Computed values

SevenNet-0 (machine-learned potential) predicts that K2SrTa2O7 in I4/mmm has a V/N of 14.8 Å³ per atom. As measured, it has a volume of 14.42 Å³/atom (diffraction).
BEEF-vdW gives LaPdAs in I41md a V/N of 23.3 Å³ per atom.
Stillinger-Weber (force field) gives ordered Hg0.6Zn0.4Se in Cm, #8 a V/N of 25.8 Å³ per atom.
PBEsol+DMFT gives VNi7 intermetallic in Fm-3m, #225 a largest local d moment surviving at long times in the paramagnet of 0.334 μB, a maximum instantaneous local moment of a d shell of 1.927 μB and a mass enhancement m*/m of 1.815.